In experiments on unstrained Ta2O5 (Pmmm), the volume is 12.73 Å³/atom (diffraction). the tantalum oxide Ta₂O₅ (Pmmn, no. 59) ((100) in-plane biaxial strain of +1.5%) was studied in PBEsol, where its V/N equals 14.1 Å³/atom.
SnPtS2Se2 (P-3m1) was studied in PBE+D3(BJ), where its V/N equals 21.3 Å³/atom.
Within PBE+D3(BJ), GaBNAs (P-6m2) is found to have a V/N of 15.8 Å³/atom.
In₅As₂Sb₃ (R3m, no. 160) (under 1 GPa) was studied in PBEsol, where its V/N equals 31.9 Å³/atom.
Within PET-MAD-S 1.6 (machine-learned potential), Pb4S2SeTe (P2/m) is found to have a V/N of 29.5 Å³/atom.
Ga3InP4 (R3m) was studied in GFN1-xTB (tight binding), where its V/N equals 23.1 Å³/atom.
MoTeC₂Se₂ (P2/m, no. 10) was studied in SevenNet-0 (machine-learned potential) (remark: doubtful: it relaxed to a cell whose proportions differ from the given one's by over 8%), where its V/N equals 21.4 Å³/atom.
Within r2SCAN+rVV10, Sn3SiC2 (P3m1) (-2.4% biaxial strain in the (0001) plane) is found to have a V/N of 17.8 Å³/atom.
When Li3VO4 (Pmn21) is measured, the volume is 10.65 Å³/atom (diffraction). Li3VO4 (Pmn21) was studied in PBE, where its V/N equals 10.9 Å³/atom.
In the lab, unstrained LiV2O4 (Fd-3m) shows a volume of 10.00 Å³/atom (295 K, diffraction). Within PBEsol, spinel LiV₂O₄ (uniaxial [001] strain of -4.5%) is found to have a V/N of 9.5 Å³/atom.
Within GFN1-xTB (tight binding), GeSi₅N₈ (Pm, no. 6) ((001) in-plane biaxial strain of -2.4%) is found to have a V/N of 11.2 Å³/atom.
Within PET-OMAD-S (machine-learned potential), SrMoO3 (Pm-3m) (at 20 GPa) is found to have a V/N of 11.3 Å³/atom.
Within optB86b-vdW, the titanium tin sulfide TiSnS₄ (P3̄m1, no. 164) is found to have a V/N of 21.0 Å³/atom.
the indium gallium oxide In₃GaO₆ (R3, no. 146) was studied in MACE-MPA-0 (machine-learned potential), where its V/N equals 12.3 Å³/atom.
Within r2SCAN, LaH₂F (P6/mmm, no. 191) is found to have a V/N of 17.6 Å³/atom.
Ti₂TaNbRu₄ intermetallic (P4/mmm, no. 123) ((001) in-plane biaxial strain of +2%) was studied in PBEsol, where its V/N equals 15.1 Å³/atom.
Within PBE, TaW₂ intermetallic (Fmmm, no. 69) ((001) in-plane biaxial strain of -1.2%) is found to have a V/N of 16.5 Å³/atom.
In2GaP2As (Imm2) was studied in PBEsol, where its V/N equals 24.4 Å³/atom.
the iron antimonide FeSb (Cmcm, no. 63) was studied in PET-OMat-S (machine-learned potential), where its V/N equals 17.5 Å³/atom.
Within PBEsol, CdZn₄SSe₄ (Imm2, no. 44) is found to have a V/N of 22.8 Å³/atom.
Within PBEsol, the niobium titanium tungsten oxide Nb₂TiWO₈ (Cm, no. 8) (under 6 GPa) is found to have a V/N of 12.1 Å³/atom.
Within r2SCAN, SnSi₅C₄Ge₂ (P3m1, no. 156) ((101̄0) in-plane biaxial strain of +0.5%) is found to have a V/N of 14.5 Å³/atom.
Within LDA, Pb₆C₅Ge (P3m1, no. 156) is found to have a V/N of 18.8 Å³/atom.
Within PBE+U, NiHgF3 (Pm-3m) is found to have a V/N of 13.8 Å³/atom.
Within PET-OMat-S (machine-learned potential), Mn₆FeCu intermetallic (Pm3̄, no. 200) is found to have a V/N of 11.2 Å³/atom.
the calcium manganese selenide CaMnSe₃ (I4/m, no. 87) was studied in PBE (remark: not the ground state), where its V/N equals 22.4 Å³/atom.
Experiment gives unstrained BaCu2SnSe4 (Ama2) a volume of 26.37 Å³/atom (298 K, diffraction). Within PBE, the barium copper tin selenide BaCu₂SnSe₄ (Ama2, no. 40) ((100) in-plane biaxial strain of -2.4%) is found to have a V/N of 26.6 Å³/atom.
SnSiC₂ (R3m, no. 160) was studied in PET-OMat-S (machine-learned potential), where its V/N equals 13.4 Å³/atom.
Y₃CF₅ (P6̄2m, no. 189) was studied in PBEsol, where its V/N equals 14.2 Å³/atom.
Mg₂SnGeO₆ (R3, no. 146) (under 2 GPa) was studied in SevenNet-0 (machine-learned potential), where its V/N equals 10.8 Å³/atom.
Ga₃AlP₂As₂ (Amm2, no. 38) (uniaxial [010] strain of -1.2%) was studied in GFN1-xTB (tight binding), where its V/N equals 22.6 Å³/atom.
Within PBEsol, the tantalum niobium tungsten oxide TaNb₂WO₈ (Cmm2, no. 35) is found to have a V/N of 11.5 Å³/atom.